Simulation summary

Within PET-OMAD-S (machine-learned potential), CuY (Pm-3m) is found to have a compression modulus of 72 GPa. Experiment gives CuY (Pm-3m) a bulk modulus of 70.5 GPa (single crystal, from single-crystal elastic constants).
RuAgCu2 (P4/mmm) was studied in DFT-PBEsol (remark: doubtful: the cell is unstable against strain in DFT), where its elastic modulus C11 equals 333.6 GPa, its elastic modulus C12 equals 39.50 GPa, its elastic modulus C13 equals 159.1 GPa, its elastic modulus C33 equals 319.8 GPa and its elastic modulus C44 equals 92.79 GPa.
Nb3Sb (Pm-3n) (-3.6% uniaxial strain along [001]) was studied in DFT-PBEsol, where its V/N equals 18 Å3/atom. As measured, unstrained Nb3Sb (Pm-3n) has a volume of 18.24 Å³/atom (diffraction).
Al2Cu intermetallic (No. 164) was studied in DFT-PBEsol, where its phonon-limited basal-plane resistivity at 300 K equals 4.503 uOhm cm, its phonon-limited resistivity along the c axis at 300 K equals 8.509 uOhm cm, its electron-phonon mass enhancement parameter λ equals 0.280 and its electron mean free path at 300 K equals 19.70 nm. In the lab, Al2Cu (I4/mcm) shows a resistivity of 6 μΩ cm.
nickel selenide (NiSe2) (No. 205) was studied in DFT-PBEsol, where its density of states within about 0.4 eV of the Fermi energy equals 0.611 states/eV per atom, its shear modulus (VRH average) equals 48.26 GPa, its Hill-averaged Young's modulus equals 126.5 GPa, its elastic modulus C11 equals 180.2 GPa, its elastic modulus C12 equals 76.46 GPa and its elastic modulus C44 equals 46.00 GPa.
Within DFT-r2SCAN, B1 YS (biaxial ε∥ = -0.8%, (001) plane) is found to have a ρ0λ within the basal plane of 9.827 10⁻¹⁶ Ω m², a ρ × λ parallel to the c axis of 10.20 10⁻¹⁶ Ω m², an energy relative to the unstrained structure of 2.276 meV per atom and an average in-plane stress (σxx + σyy)/2 (tensile > 0) of -2.224 GPa.
CdGeN2 (No. 166) was studied in DFT (LDA), where its reciprocal of the direction-averaged inverse hole effective mass equals 0.586 m_e, its shear modulus (VRH average) equals 89.24 GPa, its Hill-averaged Young's modulus equals 233.7 GPa, its elastic modulus C11 equals 378.4 GPa and its elastic modulus C12 equals 127.8 GPa.
Al (I4/mmm) was studied in DFT-PBEsol, where its theoretical bandgap equals 0.0 eV. Experiment gives Al (Fm-3m) a band gap of 0 eV (a metal, no gap).
Pd (No. 225) (at 8 GPa) was studied in rSCAN, where its theoretical bandgap equals 0.0 eV. Experiment gives Pd (Fm-3m) at ambient pressure a band gap of 0 eV (a metal, no gap).
Al3NP2 (No. 44) was studied in PET-OMat-S (machine-learned potential), where its V/N equals 17 Å3/atom.
hcp Cd (No. 194) (at 2 GPa) was studied in DFT-r2SCAN, where its theoretical bandgap equals 0.0 eV. When Cd (P63/mmc) at ambient pressure is measured, the band gap is 0 eV (a metal, no gap).
3C-SiC (F-43m) was studied in PET-OMAD-S (machine-learned potential), where its longitudinal sound speed in the polycrystalline material equals 11.74 km/s, its transverse wave speed cT in a polycrystalline solid equals 7.330 km/s and its Debye temperature derived from elastic moduli equals 1103 K. Measurements on SiC (F-43m) find a longitudinal speed of sound of 11.2 km/s (cubic) and a Debye temperature of 1200 K (3C, quoted as acoustic-phonon Debye temperature, approximate). Measurements on SiC (phase not stated) find a transverse speed of sound of 7.3 km/s.